Crystal; Symmetry; Case; Theory; Remark; Result; measured
indium aluminum gallium antimonide InAlGa2Sb4; Amm2, No. 38; -; DFT (LDA); -; bulk modulus 53 GPa; -
Ba4Au intermetallic; Pm-3m, No. 221; -; SG4; without LO-TO splitting; highest Γ-point phonon frequency 102 1/cm; -
AuZrAsO5; C2/c; -; AM05; doubtful; directional harmonic mean hole mass ⟨1/mh*⟩⁻¹ 1.425 m_0; -
TaV3WRu intermetallic; Imm2, No. 44; -; PET-OMat-S (machine-learned potential); -; mean atomic volume 14.7 Å³/atom; -
kesterite-type Cu2ZnSnSe4; -; -0.5% biaxial strain in the (100) plane; DFT-PBEsol; -; mean atomic volume 22.6 Å³/atom; unstrained Cu2ZnSnSe4 (I-42m): volume 22.93 Å³/atom (diffraction)
LaBi2O4Br; P4/mmm, No. 123; -; rev-vdW-DF2; -; mean atomic volume 18.5 Å³/atom; -
potassium indium gallium sulfide K2InGaS4; I-4, No. 82; -; optB88-vdW; -; directional harmonic mean hole mass ⟨1/mh*⟩⁻¹ 0.775 m_0; -
TiW2; Cmme; -; hybrid DFT (HSE06); -; density of states N(E) averaged over approximately EF ± 0.2 eV 0.746 states/eV per atom; -
CdZn3GeO6; R3m; -; DFT (r2SCAN); -; lowest optical-branch frequency at the BZ center (negative for an imaginary mode) 38.28 1/cm; -
lithium barium tin oxide Li2BaSnO4; I-42m, No. 121; -; DD-r2SCANH; -; computed bandgap 5.77 eV; -
GaAl3N2P2; Pm, No. 6; +4.5% uniaxial strain along [001]; DFT (LDA); -; mean atomic volume 14.9 Å³/atom; -
Cd5S2Se2Te; R3m, No. 160; -; revTPSS; doubtful: it includes the strain energy of another functional's geometry; heat of formation -0.44 eV/atom; -